Within DFT-HSE06, YPtSb (No. 216) (uniaxial [111] strain of -2.25%, laterally clamped) is found to have a calculated electronic band gap of 0.8 eV. Measurements on unstrained YPtSb (F-43m) find a band gap of 0.16 eV (high-temperature resistivity).
MgZnSe2 (R3m) was studied in DFT-HSE06, where its calculated electronic band gap equals 2.7 eV.
Re2Al (No. 139) was studied in BLYP, where its calculated electronic band gap equals 0.0 eV.
BN (No. 225) was studied in GW (G0W0 from HSE06), where its calculated electronic band gap equals 2.2 eV. Experimentally, BN (phase not stated) has a band gap of 6.4 eV (300 K, indirect).